First-principles data

1. monoclinic LaLuTa2O8 (space group C2, no. 5), +2% biaxial strain in the (001) plane: rev-vdW-DF2 computed minimum vertical band gap 4.145 eV
2. SnNBr, atomically thin sheet: HSE06 computed energy gap 2.28 eV
3. monoclinic Rb4Si2GeCS2 (space group Cm, no. 8), +0.8% uniaxial strain along [100]: PBEsol+D3(BJ) atomic volume 25.7 A^3/atom
4. β-Si3N4 (space group P63/m), at 4 GPa, started as P63/m: GFN1-xTB (tight binding) enthalpy relative to the I-43d phase -83.63 meV atom⁻¹
5. rhombohedral Ba2BiSbO6, +1.6% biaxial strain in the (10-10) plane: MACE-MPA-0 (machine-learned potential) atomic volume 16.5 A^3/atom [measured: unstrained Ba2BiSbO6 (R-3): volume = 15.66 Å³/atom (diffraction)]
6. monoclinic MgCdZn2Te4 (space group Cm, no. 8), -1.5% biaxial strain in the (001) plane: PBEsol atomic volume 30.1 A^3/atom
7. TiO2 (space group P6222), +4.5% shear strain between [1-100] and [11-20]: PBEsol average nearest-neighbour interatomic distance 1.807 Å, shortest bond length from O to its first coordination sphere 1.803 Å, maximum first-shell O–neighbour separation r_max 1.814 Å
8. rhombohedral Sc2In2Al3N7 (space group R3m, no. 160), +3% biaxial strain in the (0001) plane, other dimensions held: PBEsol harmonic average of the effective mass of holes over crystal directions 0.628 m0, elastic strain energy 29.50 meV atom⁻¹, average in-plane stress (tensile positive) 14.51 GPa
9. wurtzite GaP (space group P63mc), +1% uniaxial strain along [1-100]: TASK (remark: doubtful) electron effective mass 0.32 m0 [measured: unstrained GaP (F-43m): electron mass = 0.35 m_e (298 K)]
10. hexagonal Na2Mn3RuO8 (space group P63mc, no. 186): r2SCAN maximum site-projected spin moment 3.850 μB
11. WS2 (space group Pmn21): PBE+D3(BJ) DOS within ~0.4 eV of E_F 0.296 states/eV per atom
12. orthorhombic Hf2ZrTaO8 (space group Pmm2, no. 25), +0.5% biaxial strain in the (001) plane: PBE maximum first-shell Ta–neighbour separation r_max 2.054 Å, lattice strain Δd/d_0 of the (001) planes -0.224 %
13. MoWO5 (space group Amm2): LDA computed energy gap 0.00 eV
14. monoclinic ordered Ge0.4Si0.6 (space group C2/m, no. 12), +1% biaxial strain in the (001) plane: Tersoff (force field) elastic strain energy 2.206 meV atom⁻¹, average in-plane stress (tensile positive) 1.656 GPa
15. trigonal CoCuAl3 (space group P3m1, no. 156), +1% biaxial strain in the (11-20) plane: CHGNet 0.3.0 (machine-learned potential) atomic volume 14.2 A^3/atom
16. monoclinic InCu7O4 (space group C2/m, no. 12): MACE-MPA-0 (machine-learned potential) formation energy per atom -0.51 eV per atom